{"formula": "BaBiF₆", "sg": "C2, monoclinic", "case": "start: HSE06", "xc": "G0W0@HSE06", "min. Eg^dir (G0W0, HSE06 start) [eV]": 4.23, "Eg^dir − Eg (HSE06+G0W0) [eV]": 0.13}
{"formula": "hexagonal lithium peroxide", "sg": "P6₃/mmc, hexagonal", "xc": "G0W0@HSE06", "min. Eg^dir (G0W0, HSE06 start) [eV]": 6.77, "Eg^dir − Eg (HSE06+G0W0) [eV]": 0.00, "expt.": "optical gap = 3.0 eV (powder, 295 K, UV/Vis diffuse reflectance)"}
{"formula": "CsSrBi", "sg": "P4/nmm, tetragonal", "case": "start: HSE06", "xc": "G0W0@HSE06", "min. Eg^dir (G0W0, HSE06 start) [eV]": 2.00, "Eg^dir − Eg (HSE06+G0W0) [eV]": 0.06}
{"formula": "LuInN2", "sg": "R-3m", "case": "start: HSE06", "xc": "G0W0@HSE06", "min. Eg^dir (G0W0, HSE06 start) [eV]": 2.95, "Eg^dir − Eg (HSE06+G0W0) [eV]": 0.29}